Computed values

Calculations on Zr$_{5}$CdPb$_{3}$ (space group P6$_{3}$/mcm, hexagonal) (under biaxial strain of +1% in the (0001) plane) with DFT (PBEsol) yield a cell volume per atom of 22 Å³ per atom.
Calculations on La$_{2}$RhPt$_{3}$Sn$_{4}$ (space group P$\bar{4}$m2, tetragonal) (pressure: 6 GPa) with BLYP yield a cell volume per atom of 23 Å³ per atom.
With DFT-LDA, we obtain for P2S2Se (space group R-3m) a cell volume per atom of 18 Å³ per atom.
With r2SCAN+D3(BJ), we obtain for C$_{6}$H$_{12}$N$_{2}$S$_{4}$ (space group P$\bar{1}$, triclinic) (pressure: 2 GPa) a cell volume per atom of 10 Å³ per atom.
With DFT (PBEsol), we obtain for Ba$_{3}$Bi$_{2}$O$_{7}$ (space group I4/mmm, tetragonal) (under biaxial strain of +3% in the (001) plane) a cell volume per atom of 18 Å³ per atom.
Calculations on Sb$_{2}$SeTe$_{2}$ (space group R3m, rhombohedral) with r2SCAN+rVV10 yield a cell volume per atom of 31 Å³ per atom. When Sb2SeTe2 (R-3m) is measured, the volume is 30.32 Å³/atom (302 K, diffraction).
With DFT (PBEsol), we obtain for FeCo2Ir2ZnGa2 (space group Fmm2) a cell volume per atom of 12 Å³ per atom.
Calculations on Zn$_{2}$Si$_{2}$P$_{3}$As (space group C2, monoclinic) with HSE06 hybrid DFT yield a cell volume per atom of 20 Å³ per atom.
Calculations on 1T-ZrTe$_{2}$ (space group P$\bar{3}$m1, trigonal) with rev-vdW-DF2 yield a cell volume per atom of 30 Å³ per atom.
Calculations on Ta$_{3}$NbFe$_{4}$Co$_{4}$Ga$_{4}$ (space group P$\bar{4}$3m, cubic) (under biaxial strain of -3% in the (111) plane) with DFT (PBEsol) yield a cell volume per atom of 12 Å³ per atom.
With r2SCAN meta-GGA, we obtain for Ta2CoCu (space group I4/mmm) a cell volume per atom of 14 Å³ per atom.
Calculations on La$_{2}$PdNiPb$_{2}$ (space group P$\bar{6}$m2, hexagonal) with TM yield a cell volume per atom of 24 Å³ per atom.